DFT results

At the PET-MAD-S 1.6+D3(BJ) (machine-learned potential) level, ZnSnBr6 in R-3, no. 148 shows a bulk elastic modulus of 33 GPa.
At the PET-MAD-S 1.6 (machine-learned potential) level, FrCdICl2 in P4/mmm, no. 123 shows a bulk elastic modulus of 30 GPa.
According to DFT (PBEsol), HfSnGe2O8 in Cmm2 has a bulk elastic modulus of 212 GPa.
According to DFT (PBEsol), Ba2NbSnO6 in Fm-3m, no. 225 has a bulk elastic modulus of 138 GPa.
At the DFT (PBEsol) level, MgYRhCu in F-43m, no. 216 shows a bulk elastic modulus of 96 GPa.
According to SevenNet-l3i5 (machine-learned potential), V4CN in P-3m1, no. 164 has a bulk elastic modulus of 211 GPa.
At the PET-MAD-S 1.6 (machine-learned potential) level, TaNbMo10 in C2/m, no. 12 shows a bulk elastic modulus of 176 GPa.
At the DFT (PBEsol) level, Sr3Ca3GeS8 in R-3m, no. 166 shows a bulk elastic modulus of 52 GPa.
According to PET-OMat-S (machine-learned potential), Sb2S2Se in Pnnm, no. 58 has a bulk elastic modulus of 28 GPa.
At the rigid-ion Morse (force field) level, BaSr2O3 in Immm shows a bulk elastic modulus of 55 GPa.
At the DFT (PBEsol) level, KSbSe2 in R-3m, no. 166 shows a bulk elastic modulus of 37 GPa.
At the DFT (PBEsol) level, La2O3 in R-3c, no. 167 shows a bulk elastic modulus of 107 GPa. Experimentally, La2O3 (P-3m1) has a bulk modulus of 113 GPa (powder, high-pressure equation of state).
According to r²SCAN+rVV10, TiV2S4Se2 in P-3m1, no. 164 has a bulk elastic modulus of 40 GPa.
According to N12, ScInS2 in P63/mmc has a bulk elastic modulus of 51 GPa.
According to MACE-MPA-0 (machine-learned potential), TiMo2V in F-43m, no. 216 has a bulk elastic modulus of 192 GPa.
At the PET-MAD-S 1.6 (machine-learned potential) level, Al4PAs3 in Pmm2, no. 25 shows a bulk elastic modulus of 70 GPa.
According to DFT (PBEsol), SrAlSn in P-6m2 has a bulk elastic modulus of 43 GPa.
According to DFT (PBEsol), Ra2ZrSnO6 in Fm-3m, no. 225 has a bulk elastic modulus of 155 GPa.
At the DFT (PBEsol) level, Li4NBr in R-3m, no. 166 shows a bulk elastic modulus of 40 GPa.
According to hybrid DFT (HSE06), Ca3Te2Se in Immm, no. 71 has a bulk elastic modulus of 42 GPa.
At the DFT (PBEsol) level, Ga5AlSb6 in P31m shows a bulk elastic modulus of 52 GPa.
At the PET-OMAD-S (machine-learned potential) level, SrMgIn2 in Fm-3m, no. 225 shows a bulk elastic modulus of 36 GPa.
According to PET-OMAD-S (machine-learned potential), Cu3AsS4 in I-42m, no. 121 has a bulk elastic modulus of 82 GPa.
According to PET-OMat-S (machine-learned potential), La2Ag3Ga in Cm, no. 8 has a bulk elastic modulus of 55 GPa.